## Hf2N2S (P-3m1), Ti substituting for Hf, 1 in 12
HSE06 results
computed largest energy gap near the Fermi level: 1.547 eV
computed gap between the highest occupied and lowest unoccupied levels: 1.547 eV

## Na4SeSO8 (F222), Cl atom occupying an O lattice site (ClO) (4-fold site), on 1 of 16 sublattice sites
AM05 results
computed largest energy gap near the Fermi level: 2.949 eV
computed gap between the highest occupied and lowest unoccupied levels: 0.477 eV

## alpha-Si3N4 (P31c)
r2SCAN+rVV10 results
computed largest energy gap near the Fermi level: 5.229 eV
computed gap between the highest occupied and lowest unoccupied levels: 5.229 eV
measured: optical gap 5.6 eV (powder, diffuse reflectance edge)

## WMoSeTe3 (P3m1), neutral Se-on-Te antisite (site 2 of 3), 24-atom cell
PBE0@PBE results
computed largest energy gap near the Fermi level: 1.642 eV
computed gap between the highest occupied and lowest unoccupied levels: 1.642 eV

## YLaO3 (P3m1)
PBE+rVV10L results
computed largest energy gap near the Fermi level: 4.016 eV
computed gap between the highest occupied and lowest unoccupied levels: 4.016 eV

## Sc2O3 (P-3m1), N atom occupying an O lattice site (NO) (6-fold site), 16.7% N doping
PBE0 results
computed largest energy gap near the Fermi level: 2.482 eV
computed gap between the highest occupied and lowest unoccupied levels: 1.382 eV
total spin magnetic moment of the cell: 1 Bohr magnetons
largest atomic spin magnetic moment: 0.722 Bohr magnetons
measured: undoped Sc2O3 (bixbyite, Ia-3): band gap 6.3 eV

## YAlO3 (Imma), neutral Li interstitial, 40-atom cell
PBEsol results
computed largest energy gap near the Fermi level: 4.097 eV
computed gap between the highest occupied and lowest unoccupied levels: 0.000 eV

## Zn3MgS2Se2 (P3m1)
HSE06@PBE results
computed largest energy gap near the Fermi level: 2.595 eV
computed gap between the highest occupied and lowest unoccupied levels: 2.595 eV

## SiC (P3m1), P atom occupying a C lattice site (PC) (site 5 of 5), on 1 of 20 sublattice sites
HSE06 results
remark: doubtful: the moment doesn't fit the electron count, so bands are partly filled on this k-mesh
computed largest energy gap near the Fermi level: 2.145 eV
computed gap between the highest occupied and lowest unoccupied levels: 0.000 eV
total spin magnetic moment of the cell: 0.500 Bohr magnetons
largest atomic spin magnetic moment: 0.014 Bohr magnetons
measured: undoped SiC (4H, P63mc): band gap 3.26 eV (indirect)

## MoWO6 (P4cc)
r2SCAN+SOC results
computed largest energy gap near the Fermi level: 1.198 eV
computed gap between the highest occupied and lowest unoccupied levels: 1.198 eV

## Sr3Al3Si2TaO14 (P321)
r2SCAN results
computed largest energy gap near the Fermi level: 5.286 eV
computed gap between the highest occupied and lowest unoccupied levels: 5.286 eV

## Zn2SSe (R3m), Sb atom occupying a Zn lattice site (SbZn) (next to 3 S and 1 Se), on 1 of 14 sublattice sites
HSE06@PBE results
computed largest energy gap near the Fermi level: 1.291 eV
computed gap between the highest occupied and lowest unoccupied levels: 0.925 eV
total spin magnetic moment of the cell: 1 Bohr magnetons
largest atomic spin magnetic moment: 0.253 Bohr magnetons

## Sn4S5Se3 (P1)
HSE03 results
computed largest energy gap near the Fermi level: 1.157 eV
computed gap between the highest occupied and lowest unoccupied levels: 1.157 eV
measured: SnS1.25Se0.75 (alloy, P-3m1): optical gap 1.71 eV (300 K, piezoreflectance)

## B5P3As2 (Imm2)
WC results
computed largest energy gap near the Fermi level: 1.052 eV
computed gap between the highest occupied and lowest unoccupied levels: 1.052 eV

## AlGa3N4 (Amm2), neutral missing N atom (VN) (next to 4 Ga), 32 atoms per supercell
LDA results
remark: doubtful
computed largest energy gap near the Fermi level: 2.211 eV
measured: AlGa3N4 (alloy, P63mc): band gap 3.95 eV (film, 106 nm, 300 K, spectroscopic ellipsometry)

## AlGa2B2P5 (Cm)
HSE06@PBE results
computed largest energy gap near the Fermi level: 1.498 eV
computed gap between the highest occupied and lowest unoccupied levels: 1.498 eV

## HfTiZr2Si4O16 (C2), neutral Si vacancy (site 1 of 3), 24-atom cell
r2SCAN+D3(BJ)-ATM results
computed largest energy gap near the Fermi level: 1.633 eV
computed gap between the highest occupied and lowest unoccupied levels: 1.328 eV

## BN, sheet
LDA results
computed largest energy gap near the Fermi level: 4.616 eV
computed gap between the highest occupied and lowest unoccupied levels: 4.616 eV

## InScSiGeO7 (P1), neutral missing O atom (VO) (site 6 of 7), 33 atoms per supercell
PBE results
computed largest energy gap near the Fermi level: 2.107 eV
computed gap between the highest occupied and lowest unoccupied levels: 2.107 eV

## rutile SnO2 (P42/mnm), neutral missing O atom (VO), 24 atoms per supercell
HSE06@PBE results
computed largest energy gap near the Fermi level: 1.777 eV
computed gap between the highest occupied and lowest unoccupied levels: 1.777 eV
measured: SnO2 (P42/mnm): band gap 3.7 eV (n-type)

## Cd3SSe2 (Cm)
HSE06@PBE results
computed largest energy gap near the Fermi level: 1.565 eV
computed gap between the highest occupied and lowest unoccupied levels: 1.565 eV

## V3Al3N8 (R3)
revTPSS results
computed largest energy gap near the Fermi level: 0.308 eV
computed gap between the highest occupied and lowest unoccupied levels: 0.308 eV

## Al7P2As2Sb3 (Cm)
HSE06 results
computed largest energy gap near the Fermi level: 0.951 eV
computed gap between the highest occupied and lowest unoccupied levels: 0.951 eV

## Mo2SSe3 (P3m1)
HSE06 results
computed largest energy gap near the Fermi level: 1.178 eV
computed gap between the highest occupied and lowest unoccupied levels: 1.178 eV